[MACE-MPA-0 (machine-learned potential)] LaNiO3 (Pm-3m): volume = 11.7 Å³/atom; vs expt.: LaNiO3 (R-3c): volume = 11.25 Å³/atom (diffraction)
[PET-MAD-S 1.6 (machine-learned potential)] cubic Rh7Ag (Fm-3m, No. 225), -2.4% biaxial strain parallel to (001): volume = 13.7 Å³/atom